compound & space group & system & functional & remark & result & measured \\
\hline
InAl3As4 & Amm2 & (010) plane strained biaxially by -0.5% & PBEsol & - & E_strained − E_unstrained 0.523 meV atom⁻¹; mean in-plane normal stress in the tension-positive convention -0.680 GPa & - \\
ZrSnGe3SiN8 & Pm & - & PBE & doubtful & hole effective mass mh* harmonically averaged over directions 2.043 m_e & - \\
Ba5P4 & Pnma & uniaxial strain ∥ [001]: +0.8% & PBEsol & - & V/N 31.8 Å³ per atom & unstrained Ba5P4 (Pnma): volume 32.10 Å³/atom (diffraction) \\
titanium disulfide & P-3m1 & (0001) plane strained biaxially by +2.4% & LDA & - & ⟨vF⟩ 3.266 10⁵ m/s; E_strained − E_unstrained 11.51 meV atom⁻¹; mean in-plane normal stress in the tension-positive convention 4.285 GPa & - \\
Cs4SnGeBr12 & R-3m & - & PBEsol & - & V/N 34.4 Å³ per atom & - \\
A15 Mo3Ga & - & - & r2SCAN & - & electronic density of states near the Fermi level (within about 0.2 eV) 0.431 states/eV per atom & - \\
rock-salt SrS & Fm-3m & - & PBEsol & - & V/N 26.6 Å³ per atom & volume 27.14 Å³/atom (diffraction) \\
Cu2GaAlO4 & C2/m & - & PBEsol & - & conduction-band effective mass 0.53 m_e & - \\
CuAu-ordered Ga2SbAs & P-4m2 & (100) plane strained biaxially by -1.6% & PET-OMat-S (machine-learned potential) & - & E_strained − E_unstrained 4.956 meV atom⁻¹; mean in-plane normal stress in the tension-positive convention -1.866 GPa & - \\
Ta3W2Ru5 & P2/m & - & PBE & - & distance from tungsten to the closest atom in its first coordination shell 2.627 Å; maximum distance from W to its first-shell neighbors 2.999 Å & - \\
CaPI & Fmmm & - & PBE & - & formation energy from the elements -0.79 eV atom⁻¹ & - \\
HfSnSe4 & Cmmm & - & LDA & - & electronic density of states near the Fermi level (within about 0.2 eV) 0.238 states/eV per atom & - \\
Mg3Cd3SeTe5 & P3m1 & - & PBEsol & - & bulk elastic modulus 40 GPa & - \\
Li2Ba3Ni2Sn8 & C2/m & - & PBE & - & V/N 26.5 Å³ per atom & - \\
Mn6InGaC2 & P4/mmm & (001) plane strained biaxially by +3% & TPSS & - & net magnetization 1.35 μB per atom & - \\
smithsonite (ZnCO3) & R-3c & +1.6% biaxial strain in the (0001) plane & PBE0@PBE & - & computed minimum vertical band gap 7.595 eV & - \\